Computed values

[PBEsol] KInOSe [Pmm2, #25], +1.2% uniaxial deformation along [100]: N(E) within ~0.2 eV of E_F = 0.135 states/eV per atom, E_strain = 0.730 meV per atom, uniaxial tensile stress (negative in compression) = 0.918 GPa
[SevenNet-l3i5+D3(BJ) (machine-learned potential)] layered perovskite K2MnF4: cell volume per atom = 16.9 Å3/atom
[PET-MAD-S 1.6 (machine-learned potential)] LiBe2Ge2 [P4/nmm, #129]: B_0 = 71 GPa
[SevenNet-0 (machine-learned potential)] SnGe7 [P3m1], +3% biaxial strain in the (0001) plane, other dimensions held: E_strain = 11.63 meV per atom, mean in-plane stress (negative in compression) = 2.374 GPa
[PET-OMat-S (machine-learned potential)] HfVTi2O8 [Cmm2, #35]: lowest zone-centre optic mode frequency (negative when imaginary) = -77.82 1/cm
[PBEsol] SrAg4AsSb [R3m], -1.6% uniaxial strain along [0001]: N(E) within ~0.2 eV of E_F = 0.145 states/eV per atom, E_strain = 1.287 meV per atom, uniaxial tensile stress (negative in compression) = -1.187 GPa
[PBEsol] MgCdZnTe3 [P3m1, #156] (remark: without LO-TO splitting): ω_max(Γ) = 267 1/cm
[PET-OMat-S (machine-learned potential)] Ti3W3Al2C4 [P3m1, #156]: modulus of rigidity (Hill average) = 127.0 GPa, polycrystalline Young's modulus (Hill) = 316.4 GPa, elastic constant C11 = 359.4 GPa, elastic constant C12 = 119.4 GPa, elastic constant C13 = 137.2 GPa, elastic constant C33 = 362.0 GPa
[PET-MAD-S 1.6 (machine-learned potential)] 2H-WTe2 (remark: doubtful: it includes the strain energy of another functional's geometry): formation energy = -0.07 eV/atom; vs measured: WTe2 (Pmn21): formation enthalpy = -38 kJ/mol (single crystal, 298.15 K, fluorine combustion calorimetry)
[SevenNet-l3i5 (machine-learned potential)] Co2TlSe2 [I4/mmm, #139]: cell volume per atom = 20.5 Å3/atom; vs measured: volume = 19.73 Å³/atom (diffraction)
[r²SCAN+rVV10] L12 MnPd3 [Pm-3m, #221]: cell volume per atom = 14.7 Å3/atom; vs measured: MnPd3 (I4/mmm): volume = 14.83 Å³/atom (diffraction)
[PBEsol] WReO6 [P4/mmm, #123]: N(E) within ~0.4 eV of E_F = 0.164 states/eV per atom
[GFN1-xTB (tight binding)] wurtzite BN, biaxially strained by +1.5% in the (0001) plane: E_strain = 8.490 meV per atom, mean in-plane stress (negative in compression) = 14.88 GPa
[PBEsol] CrVO4-type PVO4 [Cmcm, #63], without spin polarization: N(E) within ~0.4 eV of E_F = 0.731 states/eV per atom, energy relative to the ferromagnetically initialized configuration = 391.7 meV per V atom
[PET-OMat-S (machine-learned potential)] TiMoN2 [P63/mmc, #194] (remark: without LO-TO splitting): ω_max(Γ) = 604 1/cm
[MACE-MPA-0 (machine-learned potential)] Al4GeO8 [C2/m, #12] (remark: without LO-TO splitting): ω_max(Γ) = 835 1/cm
[SevenNet-l3i5 (machine-learned potential)] CsLi3O2 [P-3m1] (remark: without LO-TO splitting): ω_max(Γ) = 897 1/cm
[SevenNet-l3i5 (machine-learned potential)] HfNb2C3 [C2/m, #12]: cell volume per atom = 11.8 Å3/atom
[PBE] TiRu2In [P4/mmm] (remark: doubtful: it includes the strain energy of another functional's geometry): formation energy = -0.33 eV/atom
[PBE] SrGeO3 [R32, #155], at p = 10 GPa: harmonic average of the effective mass of holes over crystal directions = 2.204 mₑ
[PBE] white tin (Sn): cell volume per atom = 28.4 Å3/atom; vs measured: volume = 27.06 Å³/atom (298 K, diffraction)
[PET-OMat-S (machine-learned potential)] TiTaRuPt [Pmmm]: formation energy = -0.58 eV/atom
[r²SCAN] Nb2O3Se [P3m1]: N(E) within ~0.2 eV of E_F = 0.985 states/eV per atom
[PBE] rutile SnO2 [P42/mnm, #136], -3% uniaxial deformation along [001]: cell volume per atom = 12.5 Å3/atom; vs measured: unstrained SnO2 (P42/mnm): volume = 11.92 Å³/atom (diffraction)